Simulation summary

| Compound | Space group | Case | measured | Theory | Remark | Result |
|---|---|---|---|---|---|---|
| Mg2Hg2ZnS5 | R3m | - | - | r2SCAN | doubtful | lattice thermal conductivity at 300 K, averaged over x, y and z 2.385 W/(m K); κph(300 K) perpendicular to the c axis 3.174 W/(m K); c-axis κ_lat at 300 K 0.808 W/(m K); directionally averaged lattice thermal conductivity at 300 K without isotope scattering 2.436 W/(m K) |
| B1 ZnO | - | - | ZnO (wurtzite, P63mc): thermal conductivity 0.54 W/(cm K) (300 K) | rev-vdW-DF2 | - | lattice thermal conductivity at 300 K, averaged over x, y and z 8.255 W/(m K); directionally averaged lattice thermal conductivity at 300 K without isotope scattering 8.355 W/(m K) |
| ordered Ga2S2Te0.5Se0.5 | Imm2, No. 44 | - | - | PET-OMAD-S+D3(BJ) (machine-learned potential) | - | lattice thermal conductivity at 300 K, averaged over x, y and z 1.920 W/(m K); directionally averaged lattice thermal conductivity at 300 K without isotope scattering 1.941 W/(m K) |
| In2GaP2Bi | Cm, No. 8 | - | - | r2SCAN | doubtful: two programs disagree under PBEsol | lattice thermal conductivity at 300 K, averaged over x, y and z 7.180 W/(m K); directionally averaged lattice thermal conductivity at 300 K without isotope scattering 7.205 W/(m K) |
| Cu2ScAlO4 | R-3m, No. 166 | 1 + 1 superlattice | - | PET-MAD-S 1.6 (machine-learned potential) | - | lattice thermal conductivity at 300 K, averaged over x, y and z 19.06 W/(m K); κph(300 K) perpendicular to the c axis 16.02 W/(m K); c-axis κ_lat at 300 K 25.14 W/(m K); directionally averaged lattice thermal conductivity at 300 K without isotope scattering 19.34 W/(m K) |
| half-Heusler NbFeSb | - | - | thermal conductivity 17 W/(m K) (polycrystal, 295 K) | r2SCAN | - | lattice thermal conductivity at 300 K, averaged over x, y and z 30.69 W/(m K); directionally averaged lattice thermal conductivity at 300 K without isotope scattering 31.02 W/(m K) |
| chalcopyrite MgSiP2 | I-42d | +3% uniaxial strain along [100] | - | PET-OMat-S (machine-learned potential) | - | lattice thermal conductivity at 300 K, averaged over x, y and z 17.00 W/(m K); κph(300 K) perpendicular to the c axis 17.64 W/(m K); c-axis κ_lat at 300 K 15.74 W/(m K); directionally averaged lattice thermal conductivity at 300 K without isotope scattering 17.32 W/(m K) |
| LiZn2InO4 | I-42m, No. 121 | - | - | r2SCAN | - | lattice thermal conductivity at 300 K, averaged over x, y and z 14.51 W/(m K); κph(300 K) perpendicular to the c axis 14.20 W/(m K); c-axis κ_lat at 300 K 15.13 W/(m K); directionally averaged lattice thermal conductivity at 300 K without isotope scattering 14.89 W/(m K) |
| hexagonal LiO | P63/mmc, No. 194 | - | - | r2SCAN | doubtful | lattice thermal conductivity at 300 K, averaged over x, y and z 6.924 W/(m K); c-axis κ_lat at 300 K 5.427 W/(m K); directionally averaged lattice thermal conductivity at 300 K without isotope scattering 7.008 W/(m K) |
| chalcopyrite AgInSe2 | I-42d | - | thermal conductivity 3 W/(m K) (298 K), thermal conductivity 3 W/(m K) (chalcopyrite, 300 K) | PET-OMat-S (machine-learned potential) | - | lattice thermal conductivity at 300 K, averaged over x, y and z 1.439 W/(m K); κph(300 K) perpendicular to the c axis 1.449 W/(m K); c-axis κ_lat at 300 K 1.417 W/(m K); directionally averaged lattice thermal conductivity at 300 K without isotope scattering 1.443 W/(m K) |
| GaAl3As4 | P-43m | -3% biaxial strain in the (001) plane | - | PET-OMat-S+D3(BJ) (machine-learned potential) | - | lattice thermal conductivity at 300 K, averaged over x, y and z 40.23 W/(m K); κph(300 K) perpendicular to the c axis 39.15 W/(m K); c-axis κ_lat at 300 K 42.38 W/(m K); directionally averaged lattice thermal conductivity at 300 K without isotope scattering 40.62 W/(m K) |
| MgCN2 | C2/m, No. 12 | - | - | r2SCAN | doubtful: two programs disagree under PBEsol | lattice thermal conductivity at 300 K, averaged over x, y and z 29.34 W/(m K); directionally averaged lattice thermal conductivity at 300 K without isotope scattering 30.39 W/(m K) |
| CaO2 | Pna21, No. 33 | - | - | r2SCAN | - | lattice thermal conductivity at 300 K, averaged over x, y and z 7.938 W/(m K); directionally averaged lattice thermal conductivity at 300 K without isotope scattering 8.003 W/(m K) |
| HfSiO4 | I41/amd | +1.5% biaxial strain in the (001) plane | unstrained HfSiO4 (I41/amd): thermal conductivity 11 W/(m K) (polycrystal, 295 K), thermal conductivity 13.3 W/(m K) (polycrystal, 97.6% dense, 303 K, laser flash and hot disk) | PET-OMat-S+D3(BJ) (machine-learned potential) | - | lattice thermal conductivity at 300 K, averaged over x, y and z 16.52 W/(m K); κph(300 K) perpendicular to the c axis 15.09 W/(m K); c-axis κ_lat at 300 K 19.39 W/(m K); directionally averaged lattice thermal conductivity at 300 K without isotope scattering 16.63 W/(m K) |
| SiO2 | Pnma, No. 62 | - | SiO2 (amorphous, fused silica): thermal conductivity 1.4 W/(m K) (bulk) | PBEsol | - | lattice thermal conductivity at 300 K, averaged over x, y and z 19.32 W/(m K); directionally averaged lattice thermal conductivity at 300 K without isotope scattering 19.40 W/(m K) |
| chalcopyrite-type CuPN2 | - | - | - | PET-OMat-S (machine-learned potential) | - | lattice thermal conductivity at 300 K, averaged over x, y and z 11.05 W/(m K); κph(300 K) perpendicular to the c axis 9.368 W/(m K); c-axis κ_lat at 300 K 14.41 W/(m K); directionally averaged lattice thermal conductivity at 300 K without isotope scattering 11.09 W/(m K) |
| Mg5ZnO6 | P2/m, No. 10 | - | - | r2SCAN | - | lattice thermal conductivity at 300 K, averaged over x, y and z 17.72 W/(m K); directionally averaged lattice thermal conductivity at 300 K without isotope scattering 18.64 W/(m K) |
| SnSi2C3 | Imm2 | - | - | PBEsol | - | lattice thermal conductivity at 300 K, averaged over x, y and z 130.2 W/(m K); directionally averaged lattice thermal conductivity at 300 K without isotope scattering 154.8 W/(m K) |
| ordered MgSe0.75S0.25 | P63mc, No. 186 | - | - | PBEsol | - | lattice thermal conductivity at 300 K, averaged over x, y and z 8.914 W/(m K); κph(300 K) perpendicular to the c axis 8.342 W/(m K); c-axis κ_lat at 300 K 10.06 W/(m K); directionally averaged lattice thermal conductivity at 300 K without isotope scattering 9.293 W/(m K) |
| SrMg2AsP | P3m1 | 3 + 3 superlattice | - | PBEsol | - | lattice thermal conductivity at 300 K, averaged over x, y and z 5.238 W/(m K); κph(300 K) perpendicular to the c axis 5.936 W/(m K); c-axis κ_lat at 300 K 3.842 W/(m K); directionally averaged lattice thermal conductivity at 300 K without isotope scattering 5.289 W/(m K) |
| GeSi2 | I41/amd, No. 141 | +2% uniaxial strain along [100] | - | PET-OMat-S (machine-learned potential) | - | lattice thermal conductivity at 300 K, averaged over x, y and z 58.53 W/(m K); κph(300 K) perpendicular to the c axis 68.48 W/(m K); c-axis κ_lat at 300 K 38.62 W/(m K); directionally averaged lattice thermal conductivity at 300 K without isotope scattering 67.66 W/(m K) |
| MgAg2PbS4 | P-42m, No. 111 | - | - | PBEsol | doubtful | lattice thermal conductivity at 300 K, averaged over x, y and z 1.380 W/(m K); c-axis κ_lat at 300 K 1.300 W/(m K); directionally averaged lattice thermal conductivity at 300 K without isotope scattering 1.384 W/(m K) |
| GaAl2As3 | I-4m2, No. 119 | -1.2% biaxial strain in the (110) plane | - | PET-OMAD-S (machine-learned potential) | - | lattice thermal conductivity at 300 K, averaged over x, y and z 32.56 W/(m K); κph(300 K) perpendicular to the c axis 35.32 W/(m K); directionally averaged lattice thermal conductivity at 300 K without isotope scattering 32.84 W/(m K) |
| MgO | - | - | thermal conductivity 37.7 W/(m K) (298 K) | r2SCAN | - | lattice thermal conductivity at 300 K, averaged over x, y and z 58.83 W/(m K); directionally averaged lattice thermal conductivity at 300 K without isotope scattering 67.45 W/(m K) |